{"formula": "Ti5WRu6", "sg": "Immm", "xc": "DFT-r2SCAN", "cell volume per atom [Å³ per atom]": 14.5}
{"formula": "ScHfIr2", "sg": "Immm", "xc": "r2SCAN+SOC", "cell volume per atom [Å³ per atom]": 17.0}
{"formula": "Co₃Pt₅", "sg": "P4/mmm", "xc": "MACE-MPA-0 (machine-learned potential)", "cell volume per atom [Å³ per atom]": 14.1}
{"formula": "Zn4SnSiGe2P8", "sg": "Cm", "xc": "DFT-PBEsol", "cell volume per atom [Å³ per atom]": 20.2}
{"formula": "RhTeBr", "sg": "P21/m", "xc": "rVV10", "cell volume per atom [Å³ per atom]": 25.1}
{"formula": "InGaAl₄P₂As₄", "sg": "C2/m", "xc": "DFT-PBEsol", "cell volume per atom [Å³ per atom]": 18.2}
{"formula": "V₆IrAu", "sg": "Pm3̄", "xc": "DFT-HSE06", "cell volume per atom [Å³ per atom]": 13.6}
{"formula": "Sr₂Pd₂Ga", "sg": "Immm", "xc": "MACE-MPA-0 (machine-learned potential)", "cell volume per atom [Å³ per atom]": 24.7}
{"formula": "V3W2Mo3", "sg": "Immm", "xc": "PET-OMat-S (machine-learned potential)", "cell volume per atom [Å³ per atom]": 15.0}
{"formula": "KCrS2", "sg": "P-3m1", "xc": "DFT-r2SCAN", "cell volume per atom [Å³ per atom]": 20.6, "expt.": "KCrS2 (R-3m): volume = 19.99 Å³/atom (diffraction)"}
{"formula": "PdCu₃Ag₅", "sg": "Imm2", "xc": "EAM (force field)", "cell volume per atom [Å³ per atom]": 15.3}
{"formula": "MoVS₃Se", "sg": "Pm", "xc": "r2SCAN+D3(BJ)-ATM", "cell volume per atom [Å³ per atom]": 18.4}